Calculated properties

[LDA] Sr3CaAu6Ag2 [F222]: density of states within about 0.4 eV of the Fermi level = 0.342 states/eV per atom
[DD-r2SCANH] C₂₆H₁₂S₈ [No. 2], pressure: 1 GPa: computed smallest direct gap = 2.469 eV
[PBEsol] Ba2PbS3 [P-3m1]: lowest optical phonon at the zone centre (negative if imaginary) = 37.92 cm⁻¹
[r2SCAN] CoFePd₆ [No. 123], pressure: 2.5 GPa: density of states within about 0.2 eV of the Fermi level = 0.718 states/eV per atom, spin polarisation near the Fermi level = -51.48 %, largest spin moment on one atom = 3.475 μB
[PBEsol] BaCs₂Te₂ [No. 72]: formation energy = -1.20 eV per atom
[r2SCAN] AgAsCu₂STe₃ [No. 8]: volume = 25.6 Å³ per atom
[rev-vdW-DF2] TaW6Ti [P4/mmm]: volume = 16.0 Å³ per atom
[HISS] C4H5BrN2O [P-1], at 3 GPa: computed band gap = 5.12 eV
[r2SCAN] HfTiAu2 [C2/m], +3.6% uniaxial strain along [100], other dimensions held: mean distance to the nearest neighbour = 2.864 Å, shortest distance from Hf to its first shell of neighbours = 2.881 Å, longest distance from Hf to its first shell of neighbours = 3.841 Å
[HSE06+D3(BJ)] tantalum disulfide [No. 160], pressure: 6 GPa: elastic constant C13 = 29.71 GPa, elastic constant C33 = 155.2 GPa, elastic constant C44 = 37.79 GPa, Poisson's ratio (Hill average) = 0.249
[r2SCAN] Pb2Hg4SSe5 [P3m1]: median energy of the optical transitions = 3.366 eV
[r2SCAN] CrMoO₈Sm₂ [No. 119]: density of states within about 0.4 eV of the Fermi level = 0.639 states/eV per atom, spin polarisation near the Fermi level = 97.03 %, largest spin moment on one atom = 5.097 μB
[HSE06] Ni₂V₃ [No. 15]: formation energy = 0.03 eV per atom
[HSE06] Hf₃N₇Ru₄ [No. 12]: computed band gap = 0.00 eV
[PBEsol] GeLi₂S₄Zn [No. 40]: volume = 19.5 Å³ per atom; vs measured: GeLi2S4Zn (Pc): volume 19.84 Å³/atom (296 K, diffraction)
[LDA] MoTi₃ [No. 139] (remark: doubtful: the average over energy may be far from the value at the Fermi level itself, and can even change the other way): density of states within about 0.2 eV of the Fermi level = 1.517 states/eV per atom